First-principles data

Formula & Symmetry & Case & Method & Remark & Result & experimental value \\
\hline
InP & - & pressurized to 3 GPa & B3LYP & - & computed smallest direct gap 2.013 eV & InP (F-43m) at ambient pressure: band gap = 1.42 eV \\
delafossite RhCuO$_2$ & - & - & PBEsol & - & elastic constant C33 423.9 GPa; elastic constant C44 27.11 GPa; Poisson's ratio (Hill average) 0.386; longitudinal speed of sound in a polycrystal 5.912 km/s; transverse speed of sound in a polycrystal 2.544 km/s; elastic Debye temperature 378.7 K & - \\
hcp Hf & P63/mmc & - & PBEsol & - & elastic Debye temperature 241.2 K & Debye temperature = 252 K (99.96% purity) \\
Al$_2$CaSe$_4$ & I-4 & - & PET-OMAD-S (machine-learned potential) & - & volume 25.3 Å³/atom & - \\
Al$_2$GaAsSb$_2$ & I-4m2 & - & PW91 & - & volume 27.6 Å³/atom & - \\
PtCu3 & Pm-3m & at 4.5 GPa & PBEsol & - & volume 12.1 Å³/atom & - \\
ZnAgN & F-43m & - & PBEsol & without LO-TO splitting & highest zone-center phonon frequency 141 cm-1 & - \\
3C-SiC & - & under uniaxial strain of +2% in the [110] direction & PET-OMat-S (machine-learned potential) & - & energy relative to the unstrained cell 5.397 meV/atom; uniaxial stress, positive in tension 8.258 GPa & - \\
rorisite (CaFCl) & P4/nmm & biaxial ε$_∥$ = -3%, (001) plane & r²SCAN & - & energy relative to the unstrained cell 8.263 meV/atom; mean in-plane stress, positive in tension -2.442 GPa & - \\
Zr$_3$NbN$_4$ & P-6m2 & - & r²SCAN & - & density of states within about 0.2 eV of the Fermi level 0.378 states/eV per atom & - \\
TiSiC$_2$ & R3m & - & PET-OMat-S (machine-learned potential) & - & volume 11.9 Å³/atom & - \\
ZnSe & - & pressurized to 2 GPa & PET-OMat-S (machine-learned potential) & - & mean lattice thermal conductivity at 300 K 18.55 W/(m K); mean lattice thermal conductivity at 300 K with a single isotope of each element 19.54 W/(m K) & ZnSe (F-43m) at ambient pressure: thermal conductivity = 19 W/(m K) (300 K) \\
KH & Fm-3m & - & PBEsol & - & shear modulus (Hill average) 11.14 GPa; Young's modulus (Hill average) 26.71 GPa; elastic constant C11 32.13 GPa; elastic constant C12 6.15 GPa; elastic constant C44 10.05 GPa; highest zone-centre vibration of the computed cell 651.3 cm⁻¹ & - \\
CsCl-type YMg & - & - & PBEsol & - & phonon-limited resistivity at 300 K 47.3 μΩ cm & - \\
CsCl-type AlCo & - & - & EAM (force field) & without LO-TO splitting & highest zone-center phonon frequency 293 cm-1 & - \\
fcc Ir & Fm-3m & +1.2% uniaxial strain along [001] & PBEsol & - & resistivity from phonons at 300 K (in the basal plane) 4.507 μΩ cm; resistivity from phonons at 300 K (along c) 4.408 μΩ cm; electron-phonon coupling constant λ 0.405; electrons' mean free path at 300 K 8.848 nm & unstrained Ir (Fm-3m): resistivity = 5.3 μΩ cm (293 K), electron–phonon coupling constant = 0.34 (by McMillan's formula, inverted McMillan formula from Tc and the Debye temperature); unstrained Ir (fcc, Fm-3m): resistivity = 5.3 μΩ cm (273 K) \\
Be$_2$C & Fm-3m & under uniaxial strain of -0.8% in the [111] direction & PBEsol+D3(BJ) & - & computed smallest direct gap 4.134 eV & - \\
ZrHf$_2$C$_2$N & P-3m1 & - & PW91 & - & volume 12.5 Å³/atom & - \\
Cu2O & Pn-3m & -0.5% biaxial strain in the (001) plane & PBEsol & without LO-TO splitting & highest zone-center phonon frequency 659 cm-1 & unstrained Cu2O (cuprite, Pn-3m): highest zone-centre phonon = 605 cm⁻¹ (single crystal, infrared reflectance with Kramers-Kronig transformation) \\
ZnSiN2 & R-3m & +1.6% biaxial strain in the (0001) plane, other dimensions held & PET-OMAD-S (machine-learned potential) & - & energy relative to the unstrained cell 9.329 meV/atom; mean in-plane stress, positive in tension 10.67 GPa & - \\
Al$_2$IrLi & Fm-3m & - & PET-OMAD-S (machine-learned potential) & - & bulk modulus 131 GPa & - \\
oldhamite (CaS) & - & - & HSE06 & - & computed band gap 3.50 eV & band gap = 4.4 eV (indirect) \\
AlSrGeH & P3m1 & under biaxial strain of +2% in the (0001) plane, other dimensions fixed & PBEsol & - & hole mass (harmonic mean over directions) 0.719 m_e; energy relative to the unstrained cell 8.028 meV/atom; mean in-plane stress, positive in tension 3.296 GPa & - \\
wurtzite InN & P63mc & at 15 GPa & PBEsol & - & lattice constant a 3.431 Å; lattice constant c 5.521 Å; density 7.599 g/cm³; mean distance to the nearest neighbour 2.089 Å; shortest distance from In to its first shell of neighbours 2.089 Å; longest distance from In to its first shell of neighbours 2.098 Å & InN (hexagonal, P63mc) at ambient pressure: density = 6.88 g/cm³ (298 K); InN (wurtzite, P63mc) at ambient pressure: a = 3.538, c = 5.703 Å \\
rhombohedral Al4C3 & R-3m & - & PBE+D3(BJ) & - & volume 11.3 Å³/atom & volume = 11.42 Å³/atom (diffraction) \\
GaBP2 & R3m & - & PBE & - & volume 16.1 Å³/atom & - \\
Ga & Cmce & - & PET-MAD-S 1.6 (machine-learned potential) & - & volume 19.2 Å³/atom & volume = 19.59 Å³/atom (diffraction) \\
Cu & - & - & PBE & - & volume 12.1 Å³/atom & volume = 11.60 Å³/atom (diffraction) \\
D022 Al$_3$V & - & - & LDA & doubtful & density of states within about 0.2 eV of the Fermi level 0.202 states/eV per atom & - \\
ScCuAs2 & P4/nmm & - & PBEsol & - & density 6.538 g/cm³; mean distance to the nearest neighbour 2.602 Å; lattice constant a 3.765 Å; lattice constant c 9.259 Å; mean distance from the Sc site to its 12 nearest neighbours 2.922 Å & - \\
AlCuRhTi & P4mm & - & PBE & - & volume 14.2 Å³/atom & - \\
Al$_4$SbAs$_3$ & I-42m & - & PET-OMAD-S (machine-learned potential) & - & bulk modulus 62 GPa & - \\